Calculated properties

We ran DFT (LDA) on AsB2Sb (#160) and found that its theoretical maximum gap around the Fermi energy is 0.646 eV and its theoretical highest occupied to lowest unoccupied eigenvalue gap is 0.646 eV.

When a (001) film of FeB (about 7 Å thick, with P for the outermost B) is calculated with RPBE, the net magnetic moment μ is 0.55 μ_B/atom.

When the neutral point defect Mg(Mn) in F4MgMn (#65) (24-site supercell) is calculated with DFT (PBE), the average outward displacement of the defect's nearest neighbors is -0.086 angstrom and the maximum change in position of a host atom is 0.108 angstrom.

We ran DFT (PBE) on the (100) surface of PtGe2 (Pnnm) (11.7 Å film) and found that its WF is 4.72 eV.

We ran SevenNet-0 (machine-learned potential) on zircon-type BNbO4 and found that its ΔEf is -2.52 eV/atom.

We ran DFT (PBE) on t-Na3S4Sb and found that its mass density is 2.760 g/cm^3, its mean distance to the closest neighbouring atom is 2.588 angstrom, its a is 7.213 angstrom, its lattice constant c is 7.375 angstrom and its average nearest-neighbor distance around Sb (CN = 4) is 2.365 angstrom. In the lab, it shows a = 7.145, c = 7.277 Å (tetragonal).

We ran DFT (PBE) on MnNaP(100) surface (#129) (thickness t = 3.8 Å) and found that its average DOS within approximately ±0.2 eV of the Fermi level is 0.679 states/eV per atom, its spin polarisation of the electronic states near the Fermi level is -61.43 % and its largest local magnetic moment (spin contribution) is 2.689 Bohr magnetons.

When Sc2GaAl3N6 (C2/m) is calculated with hybrid DFT (HSE06), the theoretical Eg is 2.97 eV.

We ran DFT (PBEsol) on AgNi2Sn(110) surface (#225) (thickness t = 8.6 Å) and found that its average DOS within approximately ±0.2 eV of the Fermi level is 0.599 states/eV per atom.

We ran DFT (r2SCAN) on NaCl-type CaSe(001) surface (thickness t = 11.8 Å) and found that its ionisation energy is 5.01 eV.

We ran DFT (LDA) on a (110) film of GaN (about 10 Å thick) and found that its conduction band minimum below the vacuum level is 4.47 eV.

When the point defect P(C) (next to 1 Hf and 3 Si) in C2HfSi (#156) (x_P = 8.33%) is calculated with DFT (r2SCAN), the a is 3.385 angstrom, the lattice constant c is 5.488 angstrom, the mean dopant-site bond length (CN = 4) is 2.428 angstrom and the relative change in volume per atom is 3.996 %.

When the point defect Sb(Ge) in ordered Sn0.25Ge0.25Si0.5O2 (#65) (1 out of 4) is calculated with SevenNet-l3i5+D3(BJ) (machine-learned potential), the ΔE_sub is 1.73 eV.

We ran SCAN on the (0001) surface of Te (P3121) (6.0 Å film) and found that its surface energy is 0.23 J/m2.

When CHf5N4(110) surface (#87) (thickness t = 20.4 Å) is calculated with DFT (r2SCAN) (remark: doubtful: it includes the strain energy of another functional's geometry), the surface energy is 2.28 J/m2.

When an ultrathin sheet of SSeSn (#8) (1-layer) is calculated with rev-vdW-DF2 (remark: doubtful), the conduction band minimum below the vacuum level is 5.44 eV.

When CoOPtSe (#160) is calculated with DFT (PBEsol), the ΔEf is -0.34 eV/atom.

When CHf2Mo2N (#65) is calculated with DFT (LDA), the average DOS within approximately ±0.4 eV of the Fermi level is 0.599 states/eV per atom.

We ran LAK on ordered Hf0.5Zr0.5O2(001) surface (#4) (thickness t = 10.5 Å) (remark: doubtful: it includes the strain energy of another functional's geometry) and found that its surface energy is 2.82 J/m2.

When an ultrathin sheet of 2H-S2Ta (layer count 2) is calculated with optB88-vdW, the WF is 6.19 eV. When S2Ta (P63/mmc) is measured, the work function is 5.6 eV.

When CoSSb(001) surface (#198) (thickness t = 8.8 Å) is calculated with SevenNet-l3i5 (machine-learned potential), the surface energy is 0.59 J/m2.

When ordered Hf0.5Zr0.5N (#12) is calculated with DFT (PBE), the average DOS within approximately ±0.2 eV of the Fermi level is 0.262 states/eV per atom.

We ran DFT (r2SCAN) on the neutral point defect V(N) in CHfNTi (#160) (28-site supercell) and found that its average DOS within approximately ±0.4 eV of the Fermi level is 0.270 states/eV per atom.

We ran DFT (PBEsol) on a (11-20) film of InGaN2 (about 8 Å thick (on the ordered crystal's own axes), with Al for the outermost In) and found that its conduction band minimum below the vacuum level is 4.55 eV.

We ran RPBE on ordered Sn0.5Ge0.5Se0.5Te0.5 (#160) and found that its theoretical maximum gap around the Fermi energy is 0.274 eV and its theoretical highest occupied to lowest unoccupied eigenvalue gap is 0.274 eV.

We ran DFT (PBEsol) on ordered Hf0.5Ti0.5O2 (#125) and found that its mean high-frequency relative permittivity is 6.073, its long-wavelength refractive index n∞ averaged over polarisation directions is 2.464 and its birefringence (ne − no) is 0.143. As measured, Hf0.5Ti0.5O2 (orthorhombic, Pbcn) has a refractive index of 2.08 (film, at 550 nm, as deposited, XPS Hf:Ti 0.48:0.52).

When HfOSi(100) surface (#129) (thickness t = 4.9 Å) is calculated with DFT (PBE), the surface energy is 1.38 J/m2.

When the point defect O(F) in ordered Ba0.5Ca0.5FCl (#99) (1 out of 8) is calculated with DFT (LDA), the a is 4.062 angstrom, the lattice constant c is 6.847 angstrom, the mean dopant-site bond length (CN = 10) is 2.719 angstrom and the relative change in volume per atom is 0.092 %.

When the point defect As(Si) in CNbSiW (#25) (1 out of 8) is calculated with DFT (PBEsol), the average DOS within approximately ±0.4 eV of the Fermi level is 0.429 states/eV per atom.

We ran AM05 on the neutral point defect V(Rh) in Co2RhTa (#123) (relative to the pure elements, supercell of 32 atoms) (remark: doubtful: it includes the strain energy of another functional's geometry) and found that its E_f is 3.22 eV.

When ordered Mg0.5Hg0.5Se0.25Te0.75 (#6) is calculated with DFT (PBEsol), the cell volume per atom is 32.4 Å³/atom.

When the neutral point defect Sc(i) in rocksalt PSc (#225) (32-site supercell) is calculated with DFT (PBEsol), the average DOS within approximately ±0.4 eV of the Fermi level is 0.226 states/eV per atom.